Simulation summary

wurtzite CdSe [P63mc] was studied in DFT-LDA, where its V/N equals 28 A^3/atom. In the lab, it shows a volume of 28.05 Å³/atom (diffraction).
rhombohedral RbOsF6 [R-3m, No. 166] was studied in hybrid DFT (HSE06), where its V/N equals 18 A^3/atom.